Simulation summary

formula & symmetry & case & theory & remark & result & expt. \\
\hline
hexagonal Ru$_{7}$B$_{3}$ (10$\bar{1}$0) on a SiO$_{2}$ (100) [I$\bar{4}$2d] substrate & - & - & r2SCAN+rVV10 & this method failed a lab check: work of separation & interface separation energy 1.68 J m-2 & - \\
chalcopyrite lithium indium telluride & - & - & r2SCAN+rVV10 & - & rms vibrational amplitude of lithium in the c direction at 298 K 0.178 Å; root mean square atomic displacement (Li, ⊥ c, 298 K) 0.174 Å; rms vibrational amplitude of indium in the c direction at 298 K 0.134 Å; root mean square atomic displacement (In, ⊥ c, 298 K) 0.145 Å; rms vibrational amplitude of tellurium in the c direction at 298 K 0.141 Å; root mean square atomic displacement (Te, ⊥ c, 298 K) 0.140 Å & - \\
CrSb2 & P-1 & - & DFT-r2SCAN & - & product of resistivity and electron mean free path along the least favourable axis 206 ×10⁻¹⁶ Ω m² & - \\
Ca$_{2}$O$_{20}$Si$_{8}$Th & I422, #97 & O vacancy defect, site 16k at 0.05 0.25 0.37, in the growth that favours it most & r2SCAN with HSE06 band edges & further charges may be stable & charge-state +2 formation energy (E$_{F}$ at the VB maximum) -4.99 eV & - \\
a-Si–La–Al–O–N (22.3 at.% Si, 10.2 at.% La, 5.3 at.% Al, 51 at.% O and 11.2 at.% N) & - & - & r2SCAN+U with HSE06's shift & a learned potential made the glass & calculated Tauc gap 5.209 eV; refractive index at 633 nm 1.785 & - \\
tetragonal NbP (001)/orthorhombic YF$_{3}$ (010) interface & - & - & r2SCAN+rVV10 with HSE06 band edges & this method failed a lab check: a barrier's change between two metals on one substrate & φ$_{Bn}$ 4.29 eV; φ$_{Bp}$ 6.02 eV & - \\
HfMnRuZr & P4mm, #99 & - & r2SCAN+SOC & - & m$_{orb}$(Mn) for M ∥ a -0.011 Bohr magnetons; m$_{orb}$(Ru) for M ∥ a 0.014 Bohr magnetons & - \\
CoFe$_{2}$PdPt$_{4}$ & P4mm, #99 & - & r2SCAN+SOC & - & Co orbital moment for magnetization along the c axis 0.094 Bohr magnetons; Pd orbital moment for magnetization along the c axis 0.025 Bohr magnetons; m$_{orb}$(Co) for M ∥ a 0.073 Bohr magnetons; m$_{orb}$(Pd) for M ∥ a -0.004 Bohr magnetons & - \\
VFe2AlB4 & Pmmm & - & r2SCAN+SOC & - & magnetocrystalline anisotropy constant 0.18 MJ/m³; MCA energy 0.039 meV per magnetic atom & - \\
AuCl$_{2}$I$_{2}$Rb & P2$_{1}$/c, #14 & gold-197 Mössbauer spectra & r2SCAN+rVV10 & - & ΔE$_{Q}$(Au) 1.08 mm/s; Au-site V$_{zz}$ 9.56 ×10²¹ V/m²; η$_{Q}$(Au) 0.62 & - \\
CoGaV & P6$_{3}$/mmc, #194 & - & r2SCAN+SOC & - & Co orbital moment for magnetization along the c axis 0.028 Bohr magnetons; m$_{orb}$(Co) for M ∥ a 0.037 Bohr magnetons & - \\
Mg (0001) contact to MoSSe monolayer (S side down) & - & - & r2SCAN+rVV10 & - & sheet-induced vacuum level shift 0.122 eV & - \\
FeNbSi & Pnma, #62 & - & r2SCAN+SOC & - & magnetocrystalline anisotropy constant 0.26 MJ/m³; MCA energy 0.068 meV per magnetic atom & - \\
CdO$_{4}$Pd$_{3}$ & Pm$\bar{3}$n, #223 & - & HSE06+SOC & - & intrinsic thermopower at 300 K -211 uV/K; intrinsic thermopower at 600 K -101 uV/K; intrinsic thermopower at 900 K -53 uV/K & - \\
bismuth telluride & C2/m, #12 & conduction-band electrons & HSE06+SOC & - & S (900 K, doping 1e+21 cm⁻³) -50 uV/K & - \\
Sn$_{0.03125}$Ge$_{0.96875}$/Sn$_{0.09375}$Si$_{0.90625}$ heterojunction, coherently strained to (001)-oriented Ge & - & - & HSE06+SOC & the electron barrier from the first layer into the second missed its lab check & calculated bandgap of Sn0.09375Si0.90625 0.662 eV & - \\
HfFeSi & P-62m & - & r2SCAN+SOC & - & Fe orbital moment for magnetization along [120] 0.069 Bohr magnetons & - \\
B1 lithium chloride & - & - & LAK & - & shear modulus of a randomly oriented polycrystal 22.6 GPa; Young's modulus of a randomly oriented polycrystal 56.0 GPa; Poisson's ratio (polycrystalline average) 0.238; second-order elastic constant C$_{11}$ 57.8 GPa; second-order elastic constant C$_{12}$ 24.6 GPa; second-order elastic constant C$_{13}$ 24.6 GPa & shear modulus = 19.26 GPa (rock salt, 295 K, Hill average of measured single-crystal constants, ultrasonic pulse), Young's modulus = 47.97 GPa (NaCl structure, polycrystal, 298 K, Voigt-Reuss-Hill average of single-crystal constants, from single-crystal elastic constants), Poisson's ratio = 0.244 (single crystal, 300 K), C11 = 49.27 GPa (single crystal, 295 K), C12 = 23.1 GPa (single crystal, 295 K) \\
AlCdCuS$_{3}$ & Cm, #8 & - & DFT-r2SCAN & - & root mean square displacement (RMSD) of Cu along the crystallographic a axis at 298 K 0.142 Å; rms displacement of Cu along the b axis at 298 K 0.122 Å; rms vibrational amplitude of copper in the c direction at 298 K 0.134 Å; root mean square displacement (RMSD) of Cd along the crystallographic a axis at 298 K 0.119 Å; rms displacement of Cd along the b axis at 298 K 0.122 Å; rms vibrational amplitude of cadmium in the c direction at 298 K 0.117 Å & - \\
Ag$_{2}$AsCuO$_{4}$ & P1, #1 & - & DFT-r2SCAN & - & root mean square displacement (RMSD) of Ag along the crystallographic a axis at 298 K 0.130 Å; rms displacement of Ag along the b axis at 298 K 0.127 Å; rms vibrational amplitude of silver in the c direction at 298 K 0.145 Å; root mean square displacement (RMSD) of Cu along the crystallographic a axis at 298 K 0.110 Å; rms displacement of Cu along the b axis at 298 K 0.111 Å; rms vibrational amplitude of copper in the c direction at 298 K 0.120 Å & - \\
amorphous Si2N2O & - & Ba on Si's site, mean over sites & DFT-HSE06 & this method failed its lab check in oxides; a learned potential made the glass; the carrier often lies away from the defect & (0/2-) charge transition level above the VBM 1.60 eV; (0/2-) charge transition level below the CBM 3.09 eV & - \\
half-Heusler titanium nickel tin & - & - & GW (G0W0 from r2SCAN) & - & calculated smallest valence-to-conduction band separation at the same k-point 1.41 eV; calculated energy gap including spin-orbit interaction 0.61 eV; calculated lowest direct energy gap with spin–orbit effects 1.39 eV & - \\
Fe$_{3}$Pd & P4/mmm, #123 & - & r2SCAN+SOC & - & magnetocrystalline anisotropy constant 0.31 MJ/m³; MCA energy 0.033 meV per magnetic atom; magnetocrystalline anisotropy field μ₀H_A 0.37 T; magnetic hardness parameter κ 0.30; theoretical maximum energy product 504 kJ/m³ & - \\
ZnCo2S4 & Fd-3m & - & DFT-r2SCAN & - & polaron-renormalized hole effective mass 3.8 mₑ & - \\